{"compound": "cubic TiCo", "space_group": "Pm-3m", "system": "(110) surface plane, film thickness 6.2 Å", "method": "r2SCAN", "remark": "doubtful", "E_vac − E_F [eV]": 4.24}
{"compound": "VO2(R)", "system": "(100) surface plane, film thickness 11.3 Å", "method": "r2SCAN", "E_vac − E_F [eV]": 5.97, "lab value": "VO2 (P21/c): work function 4.81 eV"}
{"compound": "VSi2", "system": "(0001) film, ca. 11 Å thick", "method": "PBEsol", "remark": "doubtful", "E_vac − E_F [eV]": 4.21}
{"compound": "bcc Li", "system": "(110) surface plane, film thickness 12.1 Å", "method": "r2SCAN", "E_vac − E_F [eV]": 3.22, "lab value": "Li (Im-3m): work function 2.9 eV"}